Lu3Au3Sb4 (I-43d)
functional: DFT (r2SCAN)
total magnetic moment per atom: 0.00 μ_B/atom

rhombohedral GaCr(BO₃)₂ (R3̄, #148), temperature: 300
functional: Boltzmann equation in the hybrid HSE06
remark: without scattering by spins
directionally averaged HSE06 κL at room temperature: 22.4 W m⁻¹ K⁻¹
HSE06-BTE phonon thermal conductivity at room temperature, minimised over all directions: 20.83 W m⁻¹ K⁻¹
κL,max/κL,min at room temperature (HSE06, BTE): 1.11

monoclinic RbInS₂ (C2/c, #15)
functional: r2SCAN+rVV10
frequency of the softest optical mode at the Brillouin-zone center: 5 cm^-1
highest zone-centre phonon wavenumber with the longitudinal-optical (LO) correction: 355 cm^-1

tetragonal LaYTi₂O₅S₂ (I4mm, #107)
functional: hybrid DFT (HSE06)
calculated direct band gap: 1.93 eV
calculated band-gap energy (incl. SOC): 1.86 eV

orthorhombic Pd₃AuO₄ (Cmmm, #65)
functional: DFT (r2SCAN)
total magnetic moment per atom: 0.00 μ_B/atom

WMoN4 (P-6m2)
functional: hybrid DFT (HSE06)
calculated E_gap: 1.50 eV

rhombohedral (SF₃)(BF₄) (R3, #146)
functional: r2SCAN+rVV10
total magnetic moment per atom: 0.00 μ_B/atom

orthorhombic PdBr₂ (Pnma, #62)
functional: derived from AMSET without the carriers' screening of phonons (r2SCAN's bands fitted to HSE06's, with spin-orbit coupling), and from the phonons' Boltzmann equation (r2SCAN+rVV10)
figure of merit zT at 600 K and optimal electron doping, with κl scaled from its 300 K value: 0.9

KFeS2 (C2/c), temperature: 300
functional: Boltzmann equation in the hybrid HSE06
average fractional linewidth Γ/ω at room temperature from the HSE06 phonon BTE: 9.00 %

tetragonal SnGe₂O₆ (P4₂/mnm, #136), (100) facet
functional: DFT (r2SCAN)
surface energy σ: 1.18 J/m^2

tetragonal Ta₁₃Nb₂ (P4₂/mnm, #136)
functional: DFT (PBEsol)
shear modulus of elasticity: 58 GPa
E-modulus: 160 GPa

tetragonal Hf₃ON₃ (P4/mmm, #123)
functional: DFT (r2SCAN)
total magnetic moment per atom: 0.00 μ_B/atom

Cu5Te4 (P-3m1)
functional: DFT (r2SCAN)
net transport spin polarization along the majority-spin direction: 0.00 %
minimum plasma frequency over all directions: 1.95 eV
largest plasma energy ħω_p along any direction: 3.15 eV
ρλ product: 29.2 10⁻¹⁶ Ω m²
resistivity–mean free path product along the most favorable axis: 23.9 10⁻¹⁶ Ω m²
ρ0λ along the worst transport axis: 52.8 10⁻¹⁶ Ω m²

monoclinic Tl₈YBi₇O₁₆ (P2, #3)
functional: DFT (r2SCAN)
ρ_calc: 8.24 g/cm³
energy above the convex hull of competing phases: 84 meV per atom
cohesive energy Ec: 3.76 eV per atom

HfN (P63/mmc)
functional: DFT (r2SCAN)
electrical resistivity at 300 K: 31.5 μΩ cm
lab value: HfN (cubic, Fm-3m): resistivity 33 μΩ cm (298 K)

tetragonal LiCuO₂ (I4₁/amd, #141)
functional: r2SCAN+U
average volume per atom: 8.3 Å^3/atom

trigonal ScCuZnP₂ (P3m1, #156)
functional: hybrid DFT (HSE06)
calculated direct band gap: 1.18 eV
ρ_calc: 4.76 g/cm³
energy above the convex hull of competing phases: -27 meV per atom

monoclinic FeTaTe₃ (P2₁/m, #11)
functional: r2SCAN+rVV10
ρ_calc: 7.69 g/cm³
energy above the convex hull of competing phases: -9 meV per atom
cohesive energy Ec: 4.46 eV per atom

MgZr(BO3)2 (R-3), temperature: 300
functional: Boltzmann equation in r2SCAN
directionally averaged lattice thermal conductivity κL at room temperature from the r2SCAN phonon BTE: 9.26 W m⁻¹ K⁻¹
300 K lattice thermal conductivity (LTC) in the lowest-κ direction from r2SCAN Boltzmann transport calculations: 7.89 W m⁻¹ K⁻¹
lattice thermal conductivity anisotropy ratio κ_max/κ_min at room temperature (BTE, r2SCAN): 1.26
r2SCAN Boltzmann-equation mean phonon linewidth relative to frequency at room temperature: 1.23 %
relative coherence contribution to the lattice thermal conductivity at room temperature (BTE, r2SCAN): 3.11 %

monoclinic Sr₃TiNb₄O₁₅ (Pc, #7)
functional: r2SCAN+rVV10
shear modulus of elasticity: 63 GPa
E-modulus: 163 GPa

orthorhombic Pd₃B (Pnma, #62)
functional: DFT (r2SCAN)
average volume per atom: 12.7 Å^3/atom
lab value: volume 12.49 Å³/atom (diffraction)

orthorhombic TaAsSe (Immm, #71)
functional: r2SCAN+rVV10
bulk modulus B0: 128 GPa

rhombohedral Zr₂Ta₃C₄O (R3̄m, #166)
functional: r2SCAN with the coupling to phonons
Sommerfeld constant γ from r2SCAN: 16.85 mJ/(mol K²)

monoclinic Sr₃WO₆ (P2₁/c, #14), (101̄) facet
functional: DFT (r2SCAN)
surface energy σ: 1.05 J/m^2

tetragonal NaAg₃Zn₂Si₂Se₈ (P4̄, #81)
functional: DFT (r2SCAN)
average volume per atom: 24.5 Å^3/atom

orthorhombic HfTaSb (Pnma, #62), spin-orbit: if heavy
functional: Ziman's formula (on r2SCAN's electron-phonon coupling, with PBEsol's spin-orbit correction)
(1/ρ)(dρ/dT) of the phonon-limited resistivity at room temperature in r2SCAN with any SOC correction: 0.350 % per K

trigonal LiVS₂ (P31m, #157)
functional: hybrid DFT (HSE06)
calculated direct band gap: 1.56 eV

orthorhombic Li₅MgPd₃GeSb₂ (Imm2, #44)
functional: r2SCAN+rVV10
average volume per atom: 15.4 Å^3/atom

RbBiNb4O12 (R3)
functional: DFT (r2SCAN)
calculated E_gap: 2.65 eV

Rb2As3 (Fddd), (111) surface
functional: DFT (r2SCAN)
surface energy σ: 0.20 J/m^2

orthorhombic NbO₂ (Pbcn, #60)
functional: r2SCAN+rVV10, for the best-conducting or the mean polarisation
remark: above a zero of ε1 at 0.84 eV that is too damped to count
lowest plasmon energy for the most conductive or the average polarisation: 2.64 eV

monoclinic MgGeSe₃ (C2/m, #12)
functional: DFT (r2SCAN)
formation enthalpy: -0.68 eV per atom